Simulation summary

crystal, symmetry, method, average volume per atom [Å3/atom], measured
Mn, P63/mmc, r²SCAN, 13.5, "Mn (I-43m): volume = 12.21 Å³/atom (298 K, diffraction)"